Simulation summary

formula & symmetry & system & method & calculated smallest direct gap [eV] & experiment \\
\hline
scheelite-type AgO$_{4}$Re & - & - & rSCAN & 2.336 & - \\
CdHgTe$_{2}$ & Pmc2$_{1}$, #26 & - & r²SCAN & 0.318 & - \\
hexagonal antiperovskite Ba$_{3}$BiN(10-10) & - & 20.2 Å film & GGA-PBE & 0.459 & - \\
AlAs$_{2}$Ga$_{2}$P(010) & Imm2, #44 & 5.9 Å film & HSE06@PBE & 1.320 & - \\
BrClNa$_{2}$(110) & P4/mmm, #123 & 11.5 Å film & PBE0@PBE & 6.616 & - \\
half-Heusler LiNZn & - & - & HSE06@PBE & 1.694 & band gap = 1.98 eV (photoacoustic spectroscopy) \\
rutile O$_{2}$Ti(100) & P4$_{2}$/mnm, #136 & 7.0 Å film & WC & 2.099 & bulk O2Ti (rutile, P42/mnm): smallest direct gap = 3.2 eV \\
CaF$_{4}$Sr(11-20) & R-3m, #166 & 5.9 Å film & GGA-PBEsol & 5.374 & - \\
Ge$_{4}$SeSnTe$_{4}$(11-20) & R3m, #160 & 6.3 Å film & HSE03 & 1.044 & - \\
tetragonal Cu$_{2}$S(001) & - & 10.4 Å film & HSE & 2.186 & Cu2S (γ (chalcocite), P21/c): smallest direct gap = 1.7 eV (film, 300 K, transmission and reflection) \\
Li$_{2}$NbO$_{6}$Ta(010) & Amm2, #38 & 6.6 Å film & HSE06@PBE & 5.974 & - \\
CaO$_{4}$W(001) & I4$_{1}$/a, #88 & 11.5 Å film & HSE06@PBE & 5.775 & - \\